Crystal & Symmetry & System & Theory & Remark & Result & experiment \\
\hline
Mg3GaAlO6 & #160 & N dopant on an O site (N_O) (site 4 of 6), 1 in every 24 substituted & DFT (PBE) & - & calculated largest Eg near the Fermi energy 1.776 eV; calculated HOMO-LUMO energy gap ΔEHL 0.954 eV & - \\
Mo2S3Se & P3m1 & - & vdW-DF-C09 & - & calculated largest Eg near the Fermi energy 0.694 eV; calculated HOMO-LUMO energy gap ΔEHL 0.694 eV & Mo2S3Se (alloy, P63/mmc): optical gap 1.79 eV (1 layer, photoluminescence) \\
W2SSe3 & P3m1 & - & rev-vdW-DF2 & - & calculated largest Eg near the Fermi energy 0.784 eV; calculated HOMO-LUMO energy gap ΔEHL 0.784 eV & - \\
ScIn3O6 & R3 & - & HSE03 & - & calculated largest Eg near the Fermi energy 3.418 eV; calculated HOMO-LUMO energy gap ΔEHL 3.418 eV & - \\
BiSbSeTe2 & - & Sn dopant on a Sb site (Sn_Sb) in a sheet, 1 in every 4 substituted & DFT (PBEsol) & - & calculated largest Eg near the Fermi energy 0.321 eV; calculated HOMO-LUMO energy gap ΔEHL 0.000 eV & - \\
ordered Cd0.25Zn0.75S0.5Se0.5 & #156 & neutral vacant Se site (Va_Se) (next to 3 Cd and 1 Zn), 32-atom supercell & DFT (PBE) & - & calculated largest Eg near the Fermi energy 1.528 eV; calculated HOMO-LUMO energy gap ΔEHL 1.528 eV & - \\
InAl5N6 & #156 & - & HSE06 hybrid DFT & - & calculated largest Eg near the Fermi energy 2.629 eV; calculated HOMO-LUMO energy gap ΔEHL 2.629 eV & - \\
Mg2Zn3S5 & Cm & neutral Zn-on-Mg antisite (site 2 of 2), 30-atom cell & HSE06@PBE & - & calculated largest Eg near the Fermi energy 3.520 eV; calculated HOMO-LUMO energy gap ΔEHL 3.520 eV & - \\
CaH4CdO4 & - & neutral vacant H site (Va_H) (site 2 of 2) in a sheet, 20-atom supercell & HSE06@PBE & doubtful & calculated largest Eg near the Fermi energy 2.305 eV & - \\
ordered Sc0.75In0.25N & #47 & - & DFT (PBEsol) & - & calculated largest Eg near the Fermi energy 0.625 eV; calculated HOMO-LUMO energy gap ΔEHL 0.625 eV & - \\
Zn3S2Se & #4 & neutral Se antisite on the S site (Se_S) (site 2 of 2), 24-atom supercell & DFT (PBEsol) & - & calculated largest Eg near the Fermi energy 1.731 eV; calculated HOMO-LUMO energy gap ΔEHL 1.731 eV & - \\
chalcopyrite CdSiAs2 & - & In dopant on a Cd site (In_Cd), 1 in every 8 substituted & SCAN & - & calculated largest Eg near the Fermi energy 0.741 eV; calculated HOMO-LUMO energy gap ΔEHL 0.000 eV & undoped CdSiAs2 (chalcopyrite, I-42d): band gap 1.55 eV \\
galena (PbS) & #225 & neutral S antisite on the Pb site (S_Pb), 32-atom supercell & HSEsol & doubtful & calculated largest Eg near the Fermi energy 0.353 eV & undoped PbS (Fm-3m): band gap 0.41 eV (direct) \\
KBa4Sb3O & #140 & neutral interstitial O (O_i), 36-atom supercell & r2SCAN meta-GGA & - & calculated largest Eg near the Fermi energy 1.337 eV; calculated HOMO-LUMO energy gap ΔEHL 1.337 eV & - \\
In2TeSe & P1 & - & PBE0@PBE & - & calculated largest Eg near the Fermi energy 1.524 eV; calculated HOMO-LUMO energy gap ΔEHL 1.524 eV & - \\
2H-ScCuO2 & #194 & - & DFT (PBE) & - & calculated largest Eg near the Fermi energy 2.383 eV; calculated HOMO-LUMO energy gap ΔEHL 2.383 eV & ScCuO2 (phase not stated): optical gap 3.3 eV \\
ordered Sn0.25Ge0.75S0.25Se0.75 & #160 & - & DFT (PBE) & - & calculated largest Eg near the Fermi energy 0.415 eV; calculated HOMO-LUMO energy gap ΔEHL 0.415 eV & - \\
GeSe2 & - & Al dopant on a Ge site (Al_Ge) in a sheet, 25% Al doping & r2SCAN meta-GGA & - & calculated largest Eg near the Fermi energy 0.952 eV; calculated HOMO-LUMO energy gap ΔEHL 0.000 eV & - \\
LaYO3 & #156 & Ti dopant on an Y site (Ti_Y), 16.7% Ti-doped, under -1.2% (0001) epitaxial strain & HSE06 hybrid DFT & - & calculated largest Eg near the Fermi energy 3.239 eV; calculated HOMO-LUMO energy gap ΔEHL 1.753 eV; total spin moment per cell 1 Bohr magnetons; maximum local spin moment 0.437 Bohr magnetons & - \\
ordered In0.25Ga0.25Al0.5P & #111 & Pb dopant on an In site (Pb_In), 1 in every 4 substituted & r2SCAN meta-GGA & - & calculated largest Eg near the Fermi energy 0.993 eV; calculated HOMO-LUMO energy gap ΔEHL 0.000 eV & - \\
Si2CO6 & #5 & - & HSE06@PBE & - & calculated largest Eg near the Fermi energy 8.512 eV; calculated HOMO-LUMO energy gap ΔEHL 8.512 eV & - \\
H2MnO2 & C2/m & neutral H vacancy, 30-atom cell & rev-vdW-DF2 & - & calculated largest Eg near the Fermi energy 0.497 eV; calculated HOMO-LUMO energy gap ΔEHL 0.197 eV & - \\
Rb2Zr3OF12 & #166 & Cs dopant on a Rb site (Cs_Rb) (site 3 of 3), 1 in every 4 substituted & DFT-LDA & - & calculated largest Eg near the Fermi energy 5.679 eV; calculated HOMO-LUMO energy gap ΔEHL 5.679 eV & - \\
ordered KMgSb0.5As0.5 & #15 & Se dopant on an As site (Se_As), 1 in every 4 substituted & HSEsol & - & calculated largest Eg near the Fermi energy 1.623 eV; calculated HOMO-LUMO energy gap ΔEHL 0.000 eV & - \\